C13H10BrN5O8 (P1): calculated and measured properties

### Volume
| source | value | notes |
|---|---|---|
| r2SCAN+rVV10 | 10.39 Å³/atom | calculated |
| lab | 11.13 Å³/atom | 173 K, diffraction |